hybrid DFT (HSE06) gives intermetallic Sc2ZnAl3 (space group R-3m) (+1.5% (0001) biaxial strain, out-of-plane dimension fixed) a computed Eg of 0.00 eV.

PBEsol+D3(BJ) gives Be2SSe (space group P-4m2) a computed Eg of 3.53 eV.

hybrid DFT (HSE06) predicts that IrSi2 (space group P-62m) (on the lattice of IrGa2) has a computed Eg of 0.00 eV.

hybrid DFT (HSE06) gives WZ aluminium arsenide (uniaxial [0001] strain of -2.4%) a computed Eg of 2.26 eV. As measured, unstrained AlAs (F-43m) has a band gap of 2.23 eV (4 K).

evGW@r2SCAN predicts that AlBN2 (space group Pc) (uniaxial [001] strain of +0.5%) has a computed Eg of 4.55 eV.

LDA (VWN) predicts that intermetallic MnFeAl2 (space group P4/mmm) (+2% (100) biaxial strain, out-of-plane dimension fixed) has a computed Eg of 0.00 eV.

DD-r2SCANH predicts that Cs2TaNbO6 (cesium tantalum niobium oxide) (space group R3m) has a computed Eg of 4.88 eV.

HISS gives In2Ga3Al2P7 (space group R3m) a computed Eg of 2.07 eV.

WC gives CsNbI6 (cesium niobium iodide) (space group R-3m) a computed Eg of 0.42 eV.

DFT (r2SCAN) predicts that intermetallic CuAu2In4 (space group R-3m) has a computed Eg of 0.00 eV.

DD-r2SCANH gives TiSi3O8 (space group Cmmm) a computed Eg of 4.39 eV.

DFT (r2SCAN) predicts that Cd2OSe (space group P3m1) (at a pressure of 1 GPa) has a computed Eg of 0.00 eV.

hybrid DFT (HSE06) predicts that ordered GaP0.6As0.4 (space group I-4m2) (using the In5P3As2 cell parameters) has a computed Eg of 0.20 eV. As measured, unstrained GaP0.6As0.4 (alloy, F-43m) has a band gap of 2.1 eV (300 K).

DFT (PBEsol) predicts that intermetallic TaV4W (space group F-43m) has a computed Eg of 0.00 eV.

WC gives MgAg2SnSe4 (magnesium silver tin selenide) (space group P-42m) (uniaxial [001] strain of +3%) a computed Eg of 0.00 eV.

hybrid DFT (HSE06) gives Ga6N2P3As (space group P3m1) (+1% (0001) biaxial strain) a computed Eg of 0.00 eV.

DFT-LDA gives BeZnSe2 (beryllium zinc selenide) (space group R3m) (uniaxial [0001] strain of +2%) a computed Eg of 1.90 eV.

hybrid DFT (HSE06) predicts that Li2SrI4 (lithium strontium iodide) (space group C2/m) has a computed Eg of 5.11 eV.

r2SCANh predicts that AuCuGa2O4 (gold copper gallium oxide) (space group P-6m2) (at a pressure of 4 GPa) has a computed Eg of 1.47 eV.

optB88-vdW predicts that RbIrS2 (space group R3m) has a computed Eg of 1.19 eV.

hybrid DFT (HSE06) predicts that Zn5CdTe6 (zinc cadmium telluride) (space group P31m) has a computed Eg of 2.08 eV.

hybrid DFT (HSE06) gives AgGaSiSe4 (space group I-4) (using the AgInSiSe4 cell parameters) a computed Eg of 2.46 eV. In experiments on unstrained AgGaSiSe4 (orthorhombic), the band gap is 2.33 eV (300 K).

DFT (r2SCAN) predicts that Ti3Nb2Au (space group P4/mmm) has a computed Eg of 0.00 eV.

r2SCAN+SOC predicts that ordered Ti0.5Zr0.5Cu (space group P4mm) (using the HfZrCu2 cell parameters) has a computed Eg of 0.00 eV.